Simulation summary

Formula & Symmetry & Case & Method & Remark & Result & measured \\
\hline
ordered SnS₀.₄Te₀.₆ & Cm, no. 8 & - & PBEsol & - & shear modulus (Hill average) 27.90 GPa; Young's modulus (Hill average) 69.65 GPa; Poisson's ratio (Hill average) 0.248; longitudinal speed of sound in a polycrystal 3.663 km/s; transverse speed of sound in a polycrystal 2.120 km/s; elastic Debye temperature 231.2 K & - \\
TlNaCdO2 & C2/m & - & mBJ & - & theoretical band gap 1.92 eV & - \\
In2O3 & C2/m & -3% uniaxial strain along [100] & r2SCAN & - & volume 12.2 Å³ per atom & unstrained In2O3 (R-3c): volume = 12.61 Å³/atom (diffraction) \\
CaY₃Pt₄Zn₂ & C2, no. 5 & - & GAM & - & density of states within about 0.2 eV of the Fermi level 0.571 states/eV per atom & - \\
ZnSc₂Au & Fm3̄m, no. 225 & - & HSE06 & - & volume 19.2 Å³ per atom & - \\
Mg₃AlB₈ & P6/mmm, no. 191 & - & r2SCAN & - & resistivity at 300 K 5.6 μΩ cm & - \\
InGaAl₂Sb₄ & Cm, no. 8 & - & PBEsol & - & longitudinal speed of sound in a polycrystal 4.164 km/s; transverse speed of sound in a polycrystal 2.333 km/s; elastic Debye temperature 248.0 K & - \\
HgSbO₂I & P2₁/m, no. 11 & - & HSE06 & doubtful: it relaxed to a cell whose proportions differ from the given one's by over 8% & lowest optical phonon at the zone centre (negative if imaginary) 20.68 cm⁻¹ & - \\
Ba₃Sc₂O₆ & I4/mmm, no. 139 & - & evGW@r²SCAN & - & theoretical band gap 3.65 eV & - \\
LaZn₃ & Pmmn, no. 59 & - & PBEsol & - & density of states within about 0.2 eV of the Fermi level 0.701 states/eV per atom; shear modulus (Hill average) 26.89 GPa; Young's modulus (Hill average) 71.42 GPa; Poisson's ratio (Hill average) 0.328; longitudinal speed of sound in a polycrystal 3.890 km/s; transverse speed of sound in a polycrystal 1.968 km/s & - \\
1T-zirconium ditelluride & - & - & LDA (VWN) & - & density of states within about 0.2 eV of the Fermi level 0.324 states/eV per atom; mean Fermi velocity 4.391 10⁵ m/s & - \\
Mg₃SiO & Pm3̄m, no. 221 & - & MACE-MPA-0 (machine-learned potential) & - & lowest optical phonon at the zone centre (negative if imaginary) 169.8 cm⁻¹ & - \\